First-principles data

Fe9Pt2Ge [Cmmm], -0.5% uniaxial strain along [100] by PBE → volume 13 Å³/atom
EuGa2Al2 [I4/mmm] by PBE → volume 20 Å³/atom
orthorhombic copper hafnium titanium phosphide CuHfTiP3 [Pmm2] by LDA → volume 15 Å³/atom
tetragonal tin strontium titanium oxide SnSrTi2O6 [P4mm] by PBE → volume 13 Å³/atom
trigonal niobium molybdenum nitride NbMoN2 [P3m1] by r²SCAN → volume 10 Å³/atom
tetragonal potassium copper hydride KCuH3 [I4/mcm] by PBEsol → volume 11 Å³/atom
rock-salt LiCl [Fm-3m], +2% biaxial strain in the (111) plane by PBEsol → volume 17 Å³/atom [measured: unstrained LiCl (Fm-3m): volume 17.00 Å³/atom (diffraction)]
hexagonal Sn2CGe [P-6m2] by LDA → volume 20 Å³/atom
trigonal ordered Hg0.5Zn0.5Te [P3m1] by LDA → volume 31 Å³/atom
CsNC [Amm2] by r²SCAN+D4 → volume 25 Å³/atom
hexagonal molybdenum indium telluride Mo3InTe3 [P63/m], ε_[11-20] = -1%, uniaxial by PET-OMAD-S (machine-learned potential) → volume 25 Å³/atom
tetragonal Ru-Ni-Ag compound RuNiAg2 [P4/mmm] by PBE → volume 15 Å³/atom